Simulation summary

cubic ordered AlSb0.25As0.75 (P-43m) by PBE -> conduction-band effective mass 0.13 mₑ
monoclinic SnGeSiN4 (Pm) by PBEsol -> conduction-band effective mass 0.28 mₑ
TaNbO5 (P2/m), +0.75% shear strain between [001] and [010] by PBEsol -> conduction-band effective mass 0.66 mₑ
trigonal SnSi5C6 (P3m1), +1.5% biaxial strain parallel to (0001) by GFN1-xTB (tight binding) -> conduction-band effective mass 0.81 mₑ
InGa2BN4 (Cm), at 5 GPa by PBE+D3(BJ) -> conduction-band effective mass 0.21 mₑ
cubic SiO2 (Fd-3m), P = 4.5 GPa by MS2 -> conduction-band effective mass 0.60 mₑ [measured: SiO2 (amorphous): electron mass 0.5 m_e (film, tunnelling effective mass, thermally grown thin oxide, Fowler-Nordheim tunnelling)]
trigonal MgZn2Se3 (P3m1) by r²SCAN+D3(BJ) -> conduction-band effective mass 0.15 mₑ
B2NAs (P-6m2) by rev-vdW-DF2 -> conduction-band effective mass 0.12 mₑ
beta-BiI (C2/m), +1.5% uniaxial strain along [100], other dimensions held by r²SCAN+D3(BJ) -> conduction-band effective mass 0.21 mₑ [measured: BiI (C2/m): electron mass 0.15 m_e (2.6e+18 carriers per cm³, in the basal plane, Shubnikov-de Haas cyclotron mass)]
Ba2YInSe5 (Cmc21) by LDA -> conduction-band effective mass 0.19 mₑ
orthorhombic Sc2AlN3 (Immm), +1% biaxial strain parallel to (001) by r2SCAN (remark: doubtful) -> conduction-band effective mass 0.35 mₑ
hexagonal Al5C3N (P6_3/mmc) by PBEsol -> conduction-band effective mass 0.34 mₑ
high-temperature clinoenstatite (MgSiO3) (C2/c), +1.5% biaxial strain in the (001) plane, other dimensions held by PBE -> conduction-band effective mass 0.43 mₑ
AlB3N4 (Imm2), at 4.5 GPa by rev-vdW-DF2 -> conduction-band effective mass 0.48 mₑ
hexagonal MgS (P6_3mc) by LAK -> conduction-band effective mass 0.29 mₑ
orthorhombic LaScO3 (Pnma), +2% biaxial strain parallel to (001) by PBE -> conduction-band effective mass 1.35 mₑ
monoclinic HfSnSi2O8 (Pm), under biaxial strain of +3% in the (001) plane, other dimensions fixed by r2SCAN -> conduction-band effective mass 0.39 mₑ
orthorhombic In3Al3P5As (Pmm2) by r2SCAN -> conduction-band effective mass 0.33 mₑ
rhombohedral LaScB2S6 (R-3) by r2SCAN -> conduction-band effective mass 1.06 mₑ
orthorhombic Ta3N5 (Imm2), +1.5% biaxial strain parallel to (001) by GLLB-SC (remark: doubtful) -> conduction-band effective mass 2.35 mₑ
tetragonal InGa2Al2As5 (I-4m2), +1% biaxial strain parallel to (001) by PBE+D3(BJ) -> conduction-band effective mass 0.05 mₑ
HfGeO4 (P-4m2) by r2SCAN -> conduction-band effective mass 0.29 mₑ
tetragonal CsPbBrCl2 (P4/mmm), under biaxial strain of -3% in the (100) plane, other dimensions fixed by PBEsol -> conduction-band effective mass 0.16 mₑ
SI2 (P42/mnm) by rSCAN (remark: doubtful) -> conduction-band effective mass 0.44 mₑ
hexagonal LuBaPI2 (P-6m2), P = 6 GPa by rVV10 (remark: doubtful) -> conduction-band effective mass 1.12 mₑ
monoclinic K2Na2H4SeS3 (Cm) by LAK -> conduction-band effective mass 0.38 mₑ
HfSe2, 2D slab by LDA -> conduction-band effective mass 0.29 mₑ
SnSiSe4 (C2) by SCAN -> conduction-band effective mass 0.44 mₑ
Pb3ZrTi2O9 (Pmm2), -1% biaxial strain in the (001) plane by r2SCAN (remark: doubtful) -> conduction-band effective mass 1.24 mₑ
orthorhombic PbO (Pmn2_1) by LDA -> conduction-band effective mass 0.26 mₑ
rhombohedral Rb2Sn2O3 (R-3m), +1% biaxial strain parallel to (0001) by PBE (remark: doubtful: the differences between the cells may be largely numerical noise or rounding) -> conduction-band effective mass 0.34 mₑ
monoclinic ZnSiO3 (Cm), -2% axial strain in the [001] direction by PBEsol -> conduction-band effective mass 0.31 mₑ